Calculated properties

When orthorhombic La2Ag3Al5 in Ibam, orthorhombic is calculated with r²SCAN, the elastic constant (C44) is 56.3 GPa, the elastic constant (C55) is 52.5 GPa and the elastic constant (C66) is 54.4 GPa.
We ran r2SCAN shifted to the HSE06 gap on monoclinic Ta2CoIrSn2 in Pm, monoclinic and found that its refractive index at long wavelengths is 4.17, its electronic permittivity is 17.4, its refractive index at 589 nm is 5.59, its birefringence at long wavelengths is 0.025, its birefringence at 589 nm is 0.138 and its onset of direct absorption at 1 per μm is 1.90 eV.
When La3InC in Pm-3m is calculated with r²SCAN, the interband ε2 (0.5 eV) is 27, the interband ε2 (0.75 eV) is 24, the interband ε2 (1 eV) is 21, the interband ε2 (1.25 eV) is 25, the interband ε2 (1.5 eV) is 20 and the interband ε2 (2 eV) is 19.
We ran r²SCAN on Zr2CoPt in Pmc21 (remark: metallic, and in good metals electrons carry most of the heat) and found that its bulk over shear modulus is 3.62, its longitudinal sound speed is 4.51 km/s, its transverse sound speed is 2.03 km/s, its mean sound speed is 2.29 km/s, its Debye temperature is 261 K and its minimum lattice thermal conductivity is 0.70 W/(m K).
When orthorhombic BaSrAu3 in Cmcm, orthorhombic is calculated with r²SCAN, the resistivity times mean free path along worst axis is 33.4 ×10⁻¹⁶ Ω m².
When monoclinic K3UPu2S6 in C2/m, monoclinic is calculated with r2SCAN+rVV10 shifted to the HSE06 gap, the refractive index at 589 nm (at 6° from a) is 2.15, the refractive index at 589 nm (along b) is 2.29 and the refractive index at 589 nm (nearly perpendicular to the ab plane) is 2.22.
When tetragonal BaSr3Ca2 in P4/mmm, tetragonal is calculated with r²SCAN, the nearest neighbours (Sr–Ca) is 4.02 Å and the nearest neighbours (Ba–Sr) is 4.26 Å.
We ran r²SCAN on monoclinic Ni3RhCu2 in C2/c, monoclinic and found that its net magnetic moment is 0.39 μB per atom.
We ran r²SCAN on monoclinic Sc4CoAu in C2/c, monoclinic and found that its wavelength (dip in reflectance) is 460 nm and its reflectance (dip in reflectance) is 43 %.
When osmium-189 Mössbauer spectra of tetragonal OsGa3 in P4_2/mnm, tetragonal is calculated with r²SCAN, the isomer shift against a source of ¹⁸⁹Ir (Os) is 0.45 mm/s.
We ran r2SCAN+rVV10 on monoclinic K2Ce2InS6 in C2/m, monoclinic and found that its plasma frequency is 0.15 eV, its rms Fermi velocity is 0.14 ×10⁵ m/s, its resistivity times mean free path is 298 ×10⁻¹⁶ Ω m², its lowest plasma frequency is 0.02 eV, its highest plasma frequency is 0.20 eV and its resistivity times mean free path along best axis is 189 ×10⁻¹⁶ Ω m².
When tetragonal CaMg6ZnO8 in P4/mmm, tetragonal is calculated with r²SCAN, the elastic constant (C11) is 284 GPa, the elastic constant (C12) is 91.0 GPa, the elastic constant (C13) is 97.1 GPa, the elastic constant (C33) is 291 GPa, the elastic constant (C44) is 128 GPa and the elastic constant (C66) is 126 GPa.
When orthorhombic Y4Ni3Zn in Pmm2, orthorhombic is calculated with r²SCAN, the permittivity at 633 nm (ε1) is -4.9 and the permittivity at 633 nm (ε2) is 18.
When tetragonal La2RuRh3As4 in P-4m2, tetragonal is calculated with r²SCAN, the states at the Fermi level is 0.42 per eV per atom.
When triclinic C17H12N2O in P-1, triclinic is calculated with r2SCAN+rVV10, the energy above hull is 268 meV/atom, the cohesive energy is 5.33 eV/atom and the density is 1.39 g/cm³.
We ran r²SCAN on orthorhombic Hf2Ti3In in Pmc2_1, orthorhombic and found that its volume is 19.8 Å³ per atom.
We ran r²SCAN on orthorhombic Na3VO2S2 in Pbca, orthorhombic and found that its formation energy is -1.84 eV per atom.
When monoclinic K2Pd(NO3)4 in P2_1/c, monoclinic is calculated with r²SCAN, the electrons per atom (filled shells, K 3p) is 6.0, the band centre from the valence band top (filled shells, K 3p) is -11.84 eV, the electrons per atom (filled shells, Pd 4d) is 8.6, the band centre from the valence band top (filled shells, Pd 4d) is -1.53 eV, the electrons per atom (filled shells, N 2p) is 1.8 and the band centre from the valence band top (filled shells, N 2p) is -8.50 eV.
We ran r²SCAN on Ti2Ni2Cu2InGa in P-4m2 and found that its colour CIELAB (L*) is 72, its colour CIELAB (a*) is -2, its colour CIELAB (b*) is 0.00 and its colour CIELAB (C*) is 2.
When ZnFeF4 in Cmmm is calculated with r2SCAN+U, the field gradient Vzz (Zn) is 3.87 ×10²¹ V/m², the field gradient's asymmetry (Zn) is 0.90, the quadrupole coupling size (Zn) is 11.4 MHz, the highest NQR line (Zn) is 3.07 MHz, the field gradient Vzz (Fe) is 18.6 ×10²¹ V/m² and the field gradient's asymmetry (Fe) is 0.16.
When YbCdPb in P-62m is calculated with r²SCAN, the interband ε2 (3 eV) is 17 and the interband ε2 (5 eV) is 4.3.
When monoclinic Na2NiGaO4 in P2/m, monoclinic is calculated with r2SCAN+U shifted to the HSE06 gap, the refractive index at long wavelengths is 2.12, the electronic permittivity is 4.51, the refractive index at 589 nm is 2.67, the birefringence at long wavelengths is 0.390, the birefringence at 589 nm is 1.148 and the onset of direct absorption at 1 per μm is 2.15 eV.
We ran r²SCAN on rhombohedral K3In3RhO8 in R-3m, rhombohedral and found that its nearest neighbours (Rh–O) is 2.04 Å, its nearest neighbours (In–O) is 2.18 Å and its nearest neighbours (K–O) is 2.71 Å.
In experiments on K7TaAs4 (Pmn21), the band gap is 1.8 eV. We ran r²SCAN on orthorhombic K7TaAs4 in Pmn2_1, orthorhombic and found that its r2SCAN gap without the coupling is 1.69 eV.
We ran r²SCAN on monoclinic Ti3Co4As4 in Pm, monoclinic and found that its plasma frequency is 1.12 eV, its rms Fermi velocity is 1.47 ×10⁵ m/s, its resistivity times mean free path is 61.6 ×10⁻¹⁶ Ω m², its lowest plasma frequency is 0.71 eV, its highest plasma frequency is 1.44 eV and its resistivity times mean free path along best axis is 38.9 ×10⁻¹⁶ Ω m².
We ran r2SCAN+U on triclinic Na2Ni(SeO4)2 in P-1, triclinic and found that its net magnetic moment is 0.15 μB per atom.
When CsMn2PdBr8 in P-1 is calculated with r2SCAN+U+rVV10 shifted to the HSE06 gap, the refractive index at 589 nm (at 46° from c) is 1.87, the refractive index at 589 nm (at 44° from c) is 2.41 and the refractive index at 589 nm (at 9° from b) is 2.52.
When hexagonal La2RuIn3 in P6_3/mmc, hexagonal is calculated with r²SCAN, the mean Bader basin volume (La) is 24.0 Å³, the mean Bader basin volume (Ru) is 25.1 Å³ and the mean Bader basin volume (In) is 24.5 Å³.
When ZrCu2Zn in F-43m is calculated with r²SCAN, the electrons per atom (filled shells, Zr 4d) is 3.8, the band centre from the Fermi level (filled shells, Zr 4d) is -2.18 eV, the electrons per atom (filled shells, Cu 3d) is 9.7, the band centre from the Fermi level (filled shells, Cu 3d) is -3.03 eV, the electrons per atom (filled shells, Zn 3d) is 9.9 and the band centre from the Fermi level (filled shells, Zn 3d) is -7.51 eV.
We ran r²SCAN on LaWFe11 in Imm2 and found that its electrons per atom (filled shells, La 5d) is 2.7, its band centre from the Fermi level (filled shells, La 5d) is -2.39 eV, its electrons per atom (filled shells, La 4f) is 0.2, its band centre from the Fermi level (filled shells, La 4f) is -1.53 eV, its electrons per atom (filled shells, W 5d) is 5.1 and its band centre from the Fermi level (filled shells, W 5d) is -2.89 eV.
We ran r²SCAN on Sc3GaN in Pm-3m and found that its plasma frequency is 3.10 eV, its rms Fermi velocity is 3.75 ×10⁵ m/s and its resistivity times mean free path is 19.3 ×10⁻¹⁶ Ω m².
When rhombohedral MgHf3Rh4 in R-3m, rhombohedral is calculated with r²SCAN, the colour CIELAB (L*) is 66, the colour CIELAB (a*) is 6, the colour CIELAB (b*) is -2 and the colour CIELAB (C*) is 6.